Simulation summary

At the DFT-HSE06 level, wurtzite indium nitride (under biaxial strain of -0.75% in the (0001) plane) shows a calculated band gap of 0.73 eV. In experiments on unstrained InN (P63mc), the band gap is 0.7 eV (photoluminescence).
According to SCAN, CdHg2 (I4/mmm) (remark: doubtful) has a Fermi-surface average of v_F of 10.97 10⁵ m/s.
According to DFT-PBEsol, NbO4V (I-4m2) (under biaxial strain of +1% in the (001) plane, other dimensions fixed) has a mean NN distance of 1.988 Å, a shortest bond length from V to its first coordination sphere of 1.990 Å and a longest V–X distance (X = first-shell neighbor) of 2.029 Å.
At the DFT-PBE level, CuAlO2 (copper aluminum oxide) (P3m1) shows a lowest optical phonon frequency at Γ (imaginary shown as negative) of 47.60 cm⁻¹.